First-principles data

MoW2Te6, isolated sheet; LAK (remark: doubtful: it includes the strain energy of another functional's geometry); formation energy per atom: 0.0 eV/atom
TaWMo (Amm2); PET-OMAD-S (machine-learned potential); formation energy per atom: -0.1 eV/atom
Cd2HgCl6 (C2/m, No. 12), isolated sheet, 1 monolayer; DFT (LDA); formation energy per atom: -1.1 eV/atom
Sn3Se2S4 (P-1, No. 2); r²SCAN+D3(BJ)-ATM (remark: doubtful: it includes the strain energy of another functional's geometry); formation energy per atom: -0.5 eV/atom
MoReS4 (Cc, No. 9); rev-vdW-DF2; formation energy per atom: -0.7 eV/atom
tetragonal BaFe2As2 (I4/mmm, No. 139); DFT-PBE (remark: doubtful); formation energy per atom: -0.5 eV/atom
SnGeSbGaTe5 (P3m1); PET-OMat-S (machine-learned potential) (remark: doubtful: it includes the strain energy of another functional's geometry); formation energy per atom: -0.2 eV/atom
ScNbS2Se2 (P3m1); PBE+D3(BJ); formation energy per atom: -1.1 eV/atom
Ga3Ge2 (R-3m); DFT-r2SCAN (remark: doubtful: it includes the strain energy of another functional's geometry); formation energy per atom: 0.3 eV/atom
InSb; DFT-PBE (remark: doubtful: it includes the strain energy of another functional's geometry); formation energy per atom: -0.1 eV/atom [experiment: formation enthalpy = -31 kJ/mol (298 K, thermochemical tables)]
BaPbTiSnO6 (Pm, No. 6); LAK; formation energy per atom: -2.6 eV/atom
MoN (I4/mmm, No. 139); DFT (LDA); formation energy per atom: -0.7 eV/atom [experiment: MoN (phase not stated): formation enthalpy = -17 kcal/mol]
InB5N6 (Cm, No. 8); MACE-MPA-0 (machine-learned potential); formation energy per atom: -0.7 eV/atom
AlInI6O18 (P3, No. 143); MS2 (remark: doubtful: it includes the strain energy of another functional's geometry); formation energy per atom: -0.9 eV/atom
MgZnSiO4 (Imma, No. 74); DFT-r2SCAN; formation energy per atom: -2.6 eV/atom
CrGeTe2 (P-3m1, No. 164); DFT-PBE; formation energy per atom: 0.0 eV/atom